DFT results

Crystal; Symmetry; System; Theory; Remark; Result; experiment
AlMg; R-3m, #166; -; SCAN; -; "density of states within about 0.2 eV of the Fermi level 0.397 states/eV per atom; mean Fermi velocity 11.89 10⁵ m/s"; -
WC-type NbN; -; (0001)-plane biaxial strain: -0.5%; DFT-LDA; without LO-TO splitting; highest zone-center phonon 566 cm⁻¹; -
SiWO5; I4mm; at 6 GPa; PBE+D3(BJ)+SOC; -; volume 14.3 Å³ per atom; -
Co2Hf; Fd-3m, #227; -; r2SCAN meta-GGA; doubtful; "shear modulus (Hill average) 90.74 GPa; Young's modulus (Hill average) 233.8 GPa; elastic constant C11 280.7 GPa; elastic constant C12 136.0 GPa; elastic constant C44 105.6 GPa; Poisson's ratio (Hill average) 0.288"; C11 = 256 GPa
SiGe2N4; P21/m, #11; at 8 GPa; DFT (PBEsol); -; "longest distance from N to its first shell of neighbours 1.835 Å; change in volume -3.574 %"; -
GeVCSn; P3m1, #156; -; AM05; not the ground state; volume 17.8 Å³ per atom; -
K3Cl2Br; P-3m1, #164; -; LDA (VWN); -; electron effective mass 0.36 electron masses; -
TaVC2; R-3m, #166; (0001)-plane biaxial strain: +1%; PET-MAD-S 1.6 (machine-learned potential); -; "energy relative to the unstrained cell 2.571 meV/atom; mean in-plane stress, positive in tension 4.110 GPa"; -
B2 GaCo; -; (001)-plane biaxial strain: -4.5%; DFT (PBEsol); -; volume 11.3 Å³ per atom; unstrained GaCo (Pm-3m): volume = 11.98 Å³/atom (diffraction)
CdHg7S6Te2; P3m1; -; DFT-LDA; doubtful: it includes the strain energy of another functional's geometry; formation energy -0.27 eV per atom; -
Hg3SeTe2; P3m1, #156; -; DFT (PBE); -; formation energy -0.17 eV per atom; -
Al2NiCo; Pmc21, #26; -; PET-OMat-S (machine-learned potential); -; volume 12.2 Å³ per atom; -